In the lab, NaCuSe (P4/nmm) shows a volume of 19.11 Å³/atom (diffraction). According to SevenNet-l3i5 (machine-learned potential), hexagonal sodium copper selenide NaCuSe (P6$_{3}$/mmc) has a volume of 20.4 Å³/atom.
Measurements on BaAgSb (P63/mmc) find a volume of 30.99 Å³/atom (diffraction). According to PET-MAD-S 1.6 (machine-learned potential), hexagonal barium silver antimonide BaAgSb (P-6m2) has a volume of 31.9 Å³/atom.